DFT results

HfPd$_2$In in P4/mmm, #123, uniaxially strained by +1.5% along [100], zero transverse strain by r2SCAN => average DOS within approximately ±0.2 eV of the Fermi level 0.466 states/eV per atom, Fermi-surface average of v$_F$ 4.339 10⁵ m/s, ΔE vs. the undeformed cell 2.255 meV atom⁻¹, tension-positive uniaxial stress 2.609 GPa
LaY$_2$Al$_3$O$_9$ in Cm, #8 by GW (G0W0@HSE06) => calculated electronic band gap 4.40 eV
NbNi$_4$Al in F$\bar{4}$3m, #216 by PBEsol => ΔH$_f$ -0.33 eV/atom
ZrCu$_2$Pb in P6$_3$/mmc, #194, fixed ZrCu$_2$Sn cell by r2SCAN => calculated electronic band gap 0.00 eV
SnZrO$_3$ in Amm2, #38, under biaxial strain of +1% in the (010) plane by PBEsol => harmonic average of the effective mass of holes over crystal directions 0.562 m₀, ΔE vs. the undeformed cell 1.354 meV atom⁻¹, mean in-plane normal stress in the tension-positive convention 1.748 GPa
BaSiP$_2$O$_8$ in C2/m, #12, under biaxial strain of -0.8% in the (001) plane by HSE06 => a-axis lattice constant 7.903 Å, lattice parameter b 4.914 Å, c-axis length 7.695 Å, ρ$_{calc}$ 3.961 g/cc, average nearest-neighbor distance 1.640 Å, shortest Ba–neighbor distance in the first coordination shell 2.757 Å
Pb$_4$CdS$_3$Se$_2$ in I4/mmm, #139, +2.4% axial strain in the [001] direction by r2SCAN => calculated electronic band gap 0.57 eV
MgO in R3m, #160 by r2SCAN => cell volume per atom 11.8 A^3/atom; vs experiment: MgO (Fm-3m): volume 9.35 Å³/atom (300 K, diffraction)
Hf3Mn2Pd in P4/mmm, -1% biaxial strain in the (110) plane by r2SCAN => perpendicular strain ε$_⊥$ along the (110) normal 0.895 %
CdI2-type VTe$_2$ by r2SCAN+rVV10 => average DOS within approximately ±0.2 eV of the Fermi level 0.730 states/eV per atom, Fermi-surface average of v$_F$ 2.470 10⁵ m/s, spin polarization around the Fermi energy 73.45 %, largest atomic spin magnetic moment 1.612 μ_B
Co$_3$Al$_2$ in P4/mmm, #123 by SevenNet-0 (machine-learned potential) => cell volume per atom 11.6 A^3/atom
Sr$_3$Bi$_2$O$_4$Te$_2$ in R$\bar{3}$m, #166 by rVV10 => harmonic average of the effective mass of holes over crystal directions 0.221 m₀, Hill-averaged shear modulus G$_H$ 21.12 GPa, VRH-averaged elastic modulus E 55.56 GPa, second-order elastic constant C$_{11}$ 104.8 GPa, second-order elastic constant C$_{12}$ 47.74 GPa